Formula, Space group, System, Functional, Remark, Result, lab value
SrAgSCl, No. 129, -2.4% uniaxial strain along [001], DFT-r2SCAN, -, mean lateral strain ε_lat 0.836 %, -
PtTe, No. 166, -1.2% uniaxial strain along [1-100], rev-vdW-DF2, -, atomic volume 23.9 Å^3/atom, unstrained PtTe (R-3m): volume = 22.65 Å³/atom (diffraction)
CuNbF6, No. 225, -, DFT-HSE06, -, computed minimum direct band gap 2.381 eV, -
WNb5, Cmmm, -, DFT-PBEsol, without LO-TO splitting, maximum zone-center phonon frequency (no LO-TO splitting) 212 cm^-1, -